DFT results

As3 Ca4 In4 Sb1 (R3m) by PET-OMAD-S (machine-learned potential) → volume 28 Å³ per atom
AuCu3-type PrPt<sub>3</sub> by WC → computed band gap 0.0 eV
C3 Hf1 Ti2 (P-3m1), W<sub>Ti</sub>, 12.5% W by PBE → density of states within about 0.4 eV of the Fermi level 0.222 states/eV per atom
Cu1 P1 Sr1 (P6<sub>3</sub>/mmc) by r²SCAN → density of states within about 0.4 eV of the Fermi level 0.097 states/eV per atom
Hg1 S2 Te2 Zn3 (P3m1), Cl<sub>S</sub> (next to 4 Zn), 25% Cl by PBEsol → computed gap between filled and empty levels 0.000 eV
S6 Ta2 V1, two-dimensional (2D) nanosheet by PBEsol → density of states within about 0.4 eV of the Fermi level 0.609 states/eV per atom, spin polarisation near the Fermi level -4.59 %, largest spin moment on one atom 0.547 μB
Ba4ICl7 (Pm), neutral Cl vacancy (site 6 of 7), 24-atom cell by r2SCAN+D4 → computed widest gap near the Fermi level 3.854 eV, computed gap between filled and empty levels 0.511 eV
InGaAl2O6 (Cm) by PBEsol → mean distance from Ga to its 4 nearest neighbours 1.842 Å, mean distance from In to its 4 nearest neighbours 2.123 Å
Ba1 Ca1 O6 Zr2 (Fm-3m) by rigid-ion Morse (force field) → elastic Debye temperature 599.9 K
rhombohedral boron nitride, two-dimensional (2D) nanosheet, 5 layers by HSE06@PBE (remark: doubtful) → ionization potential 6.1 eV
S2 Se2 Sn1 Zr1 (P3m1), N<sub>S</sub> (next to 3 Sn), 1 in 8 by LDA (remark: doubtful) → net spin moment of the cell 0.000 μB, largest spin moment on one atom 0.000 μB
diiridium phosphide, (111) slab, about 10 Å thick by PBE → density of states within about 0.2 eV of the Fermi level 0.339 states/eV per atom
Cd2ZnS2Se (P3m1), (11-20) surface, 8.3 Å film by HSE06@PBE → electron affinity 4.0 eV
Hf1 In1 (Pnma) by PET-OMat-S (machine-learned potential) → energy of formation 0.0 eV per atom
L12 FePd<sub>3</sub> by PBEsol → density of states within about 0.2 eV of the Fermi level 0.901 states/eV per atom, mean Fermi velocity 3.002 10⁵ m/s, spin polarisation near the Fermi level -45.74 %, largest spin moment on one atom 3.209 μB [lab value: ordered moment 3 μB (for Fe, neutron diffraction)]
hafnium nitride chloride, Nb<sub>Hf</sub> in a sheet, 1 in 8 by PBEsol (remark: doubtful) → net spin moment of the cell 0.000 μB, largest spin moment on one atom 0.000 μB